| formula | symmetry | system | method | remark | result | measured |
|---|---|---|---|---|---|---|
| PbCdSiTe4 | #160 | - | SevenNet-l3i5 (machine-learned potential) | without LO-TO splitting | ω_max(Γ) 247 cm^-1 | - |
| ordered InAs0.2Sb0.8 | #160 | - | PW91 | doubtful | DOS within ~0.2 eV of E_F 0.038 states/eV per atom | - |
| YTaBr2Cl6 | P1 | +1% uniaxial strain along [001] | PBE+D3(BJ) | - | distance from Br to its farthest first-shell neighbor 2.610 angstrom | - |
| H4MnO2BrCl | Cm | +1% uniaxial strain along [010] | DFT-PBE | doubtful | m_h* (harmonic average over directions) 2.055 m₀ | - |
| tetragonal BaFe2As2 | #139 | - | DFT-PBEsol | - | average volume per atom 18.8 A^3/atom | volume = 20.43 Å³/atom (293 K, diffraction) |
| Sc5AlN6 | P31m | - | DFT-PBE | - | mass density 3.579 g/cm³; mean distance to the closest neighbouring atom 2.061 angstrom; unit cell dimension a 6.321 angstrom; cell length c 4.503 angstrom; average Sc-site bond length (4 nearest neighbors) 2.156 angstrom | - |
| CsSrBr3 | Pnma | - | DFT-PBEsol | doubtful | m_h* (harmonic average over directions) 5.815 m₀ | - |
| ordered PbSnTe0.5S0.5Se | #123 | +1.5% biaxial strain in the (100) plane | DFT (LDA) | - | average volume per atom 27.6 A^3/atom | - |